Simulation summary

PET-OMat-S (machine-learned potential) predicts that AgIr₇ (space group P4/mmm) ((110)-plane biaxial strain: -0.5%) has a softest optical mode frequency at q = 0 (negative if unstable) of 49.78 cm⁻¹. SevenNet-0+D3(BJ) (machine-learned potential) predicts that Ca₃CdF₄Cl₄ (space group Pm) has a G_Hill of 12.33 GPa, a Young's modulus (Voigt–Reuss–Hill average) of 32.24 GPa, a highest zone-center phonon frequency of the computed cell of 340.4 cm⁻¹, an excess enthalpy over a mechanical mixture of R3̄m CdFCl and R3̄m CaFCl of -9.100 meV/atom and a ν (Hill average) of 0.308. DFT-HSE06 predicts that Cs₃NaW₂O₈ (space group P3̄m1) has an average volume per atom of 21.3 Å³ per atom. DFT-r2SCAN predicts that Ga₂SiTe (space group I4̄2d) (ε = +2% along [001], all other strain components zero) (remark: doubtful) has a ⟨ε∞⟩ of 12.47 and a directionally averaged long-wavelength refractive index of 3.531. PET-OMat-S (machine-learned potential) gives herzenbergite (SnS) an average volume per atom of 25.7 Å³ per atom. In the lab, SnS (Pnma) shows a volume of 24.31 Å³/atom (diffraction). DFT-PBEsol predicts that VRuIr₆ (space group P4/mmm) (remark: without LO-TO splitting) has a highest optical phonon frequency at Γ of 234 cm⁻¹. MS0 predicts that Ti₄WCo₃ (space group P4/mmm) has a formation enthalpy of -0.31 eV/atom. HSE06+BSE gives SrCdS2O8 (space group R-3) (on the lattice of SrMgS2O8) a binding energy E_bind of the lowest momentum-direct exciton of 0.918 eV and a n at 589 nm including e–h interaction of 1.783.